{"compound": "cubic MnCoNiGe", "space_group": "F-43m", "method": "revPBE", "magnetic moment per atom [Bohr magnetons per atom]": 1.20, "expt.": "MnCoNiGe (alloy, Fm-3m): saturation moment per atom 1.025 μB (5 K, magnetisation isotherm to 50 kOe)"}
{"compound": "orthorhombic Zn3Ge3P4F4", "space_group": "Imm2", "system": "at p = 6 GPa", "method": "PET-OMAD-S (machine-learned potential)", "V/N [Å³ per atom]": 14.6}